First-principles data

According to PBE+U, K₃VO₃F₂ (space group No. 42) has a formation energy of -2.63 eV/atom.
At the PET-MAD-S 1.6 (machine-learned potential) level, YAlN₂ (space group No. 115) shows a formation energy of -1.45 eV/atom.
According to PET-OMat-S (machine-learned potential), SnPb₅Si₂ (space group No. 156) has a formation energy of 0.33 eV/atom.
According to PBE, FeCoB2 (space group Amm2) has a formation energy of -0.35 eV/atom.
Experiment gives ZrAl3 (I4/mmm) a formation enthalpy of -206 kJ/mol (at 298 K, by solution calorimetry). According to r²SCAN, D023 ZrAl3 (space group I4/mmm) has a formation energy of -0.53 eV/atom.
According to MACE-MPA-0 (machine-learned potential), HfTiGe₂O₈ (space group No. 82) has a formation energy of -2.56 eV/atom.
At the PET-OMat-S (machine-learned potential) level, Ru₄GeSi (space group No. 174) shows a formation energy of -0.11 eV/atom.
According to optB88-vdW, PbSi₄C₃Ge₂ (space group No. 160) has a formation energy of 0.14 eV/atom.
At the PET-OMat-S (machine-learned potential) level, CeCu₂Ge₂ (space group No. 139) shows a formation energy of -0.50 eV/atom.
According to PBEsol, AuCuNiSn (space group No. 216) has a formation energy of 0.05 eV/atom.
At the rev-vdW-DF2 level, Ta₄Si₃Ge (space group No. 47) shows a formation energy of -0.16 eV/atom.
At the r²SCAN level, Ga₆AsSb₅ (space group No. 8) shows a formation energy of -0.24 eV/atom.